Computed values

Crystal & Symmetry & System & Method & Remark & Result & experiment \\
\hline
Ag2ZnSiS4 & Pc & +3% uniaxial strain along [010] & DFT-HSE06 & - & lattice constant a 6.399 Å; lattice constant b 6.798 Å; lattice constant c 10.09 Å; density 4.259 g/cm³; mean distance to the nearest neighbour 2.267 Å; shortest distance from Si to its first shell of neighbours 2.130 Å & unstrained Ag2ZnSiS4 (monoclinic, Pc): density 4.366 g/cm³ (calculated from X-ray cell) \\
CsHg$_2$GaTe$_4$ & I222 & - & TM & - & hole mass (harmonic mean over directions) 0.739 m_e & - \\
YCd$_3$ & Cmcm & at p = 2 GPa & PET-OMat-S (machine-learned potential) & - & volume 24.4 Å³/atom & YCd3 (Cmcm) at ambient pressure: volume 23.13 Å³/atom (diffraction) \\
Ni3AuZn & C2/c & - & DFT-r2SCAN & - & mean distance from the Ni site to its 12 nearest neighbours 2.589 Å & - \\
BaF2 & P4/nmm & - & PET-OMat-S (machine-learned potential) & - & volume 19.1 Å³/atom & BaF2 (Fm-3m): volume 19.86 Å³/atom (diffraction) \\
antiperovskite Sc3InN & Pm-3m & +0.5% uniaxial strain along [001] & DFT-r2SCAN & - & theoretical band gap 0.00 eV & - \\
AlPSe & P21/m & - & DFT (LDA) & - & formation energy -0.47 eV/atom & - \\
ordered Co$_3$Al$_{0.5}$Ga$_{0.5}$Si$_2$ & P6/mmm & - & DFT-PBEsol & doubtful & spin polarisation near the Fermi level -19.03 % & - \\
SrCoPdO$_6$ & P-31m & uniaxial [0001] strain of -1% & optPBE-vdW & - & largest spin moment on one atom 1.107 μB & - \\
Ba2MnO3 & P-3m1 & at 4 GPa & DFT-r2SCAN & - & largest spin moment on one atom 4.524 μB & - \\
Ti$_4$CoZn$_3$ & P4/mmm & - & r²SCAN+SOC & - & density of states within about 0.2 eV of the Fermi level 0.694 states/eV per atom & - \\
scheelite-type BaWO4 & I41/a & started as I41/a & DFT-HSE06 & - & theoretical band gap 6.23 eV & - \\
Cs$_2$ReF$_6$ & P-3m1 & under biaxial strain of +1.5% in the (0001) plane & DFT-HSE06 & - & magnetic moment 0.33 μB/atom & - \\
double perovskite Ca$_2$MgWO$_6$ & - & - & DFT-HSE06 & - & theoretical band gap 4.80 eV & - \\
Hf2TiSi2 & C2/m & - & PET-OMat-S (machine-learned potential) & - & bulk modulus 141 GPa & - \\
SrCaMo2O8 & I-4 & - & DFT-PBEsol & - & formation energy -2.63 eV/atom & - \\
Zr$_2$FeZn$_3$ & P6$_3$/mmc & - & MACE-MPA-0 (machine-learned potential) & - & elastic constant C44 66.53 GPa; Poisson's ratio (Hill average) 0.305; longitudinal speed of sound in a polycrystal 4.921 km/s; transverse speed of sound in a polycrystal 2.606 km/s; elastic Debye temperature 344.3 K & - \\
hexagonal USi$_2$ & - & under biaxial strain of +3% in the (10-10) plane & DFT-PBEsol & - & lattice constant c 3.869 Å; density 9.095 g/cm³; mean distance to the nearest neighbour 2.510 Å; shortest distance from U to its first shell of neighbours 2.949 Å; longest distance from U to its first shell of neighbours 3.048 Å; strain normal to the (10-10) plane -2.658 % & unstrained USi2 (P6/mmm): a = 4.028, c = 3.852 Å (X-ray diffraction); unstrained USi2 (β, hexagonal, P6/mmm): density 9.25 g/cm³ (X-ray) \\
NaIn$_3$As$_2$Se$_2$ & P-4m2 & cell parameters taken from CuIn$_3$As$_2$Se$_2$ & DFT-PBEsol & - & theoretical band gap 0.54 eV & - \\
antiperovskite Lu$_3$AlC & - & - & PET-MAD-S 1.6 (machine-learned potential) & - & formation energy -0.59 eV/atom & - \\
C$_4$H$_5$N$_3$Se & P-1 & - & vdW-DF & - & theoretical smallest direct gap 3.448 eV & - \\
RhSbS & Pmn21 & -1.5% uniaxial strain along [100] & MACE-MPA-0 (machine-learned potential) & - & volume 19.5 Å³/atom & - \\
CePtPO & P4/nmm & at p = 16 GPa & SCAN+rVV10 & - & volume 14.2 Å³/atom & - \\
IrAl$_5$ & P4/mmm & - & DFT-r2SCAN & - & density of states within about 0.2 eV of the Fermi level 0.289 states/eV per atom & - \\
Cu$_2$AgAsSeS$_3$ & Cm & - & DFT-r2SCAN & - & median energy of the optical transitions 2.593 eV & - \\
GeSe$_2$ & I-42d & -1.5% equibiaxial strain in (110), other strain components zero & DFT (LDA) & doubtful: it relaxed to a cell whose proportions differ from the given one's by over 8% & energy relative to the unstrained cell 2.649 meV/atom; mean in-plane stress, positive in tension -1.167 GPa & - \\
Rb4CuAgP2 & C2/m & C2/m order with 33% unlike pairs & vdW-DF2 & doubtful: it includes the strain energy of another functional's geometry & formation energy -0.45 eV/atom & - \\
NbVPd$_6$ & P-6m2 & - & MACE-MPA-0 (machine-learned potential) & - & formation energy -0.32 eV/atom & - \\
CuS2C2O6H6 & P-1 & - & r²SCAN+D3(BJ) & - & formation energy -0.78 eV/atom & - \\
BaVAsO$_6$ & P312 & - & PBEsol+DMFT & - & largest lasting moment of a d shell in the paramagnet 0.000 μB; largest instantaneous moment of a d shell 1.429 μB & - \\
LuTaO$_4$ & Cmc2$_1$ & - & DFT-r2SCAN & - & lattice constant a 3.819 Å; lattice constant b 15.31 Å; lattice constant c 5.360 Å; density 8.900 g/cm³; mean distance to the nearest neighbour 1.994 Å; shortest distance from Ta to its first shell of neighbours 1.863 Å & LuTaO4 (phase not stated): density 9.75 g/cm³ \\
ZrCo2As2 & P-3m1 & - & DFT-PBEsol & - & volume 15.4 Å³/atom & - \\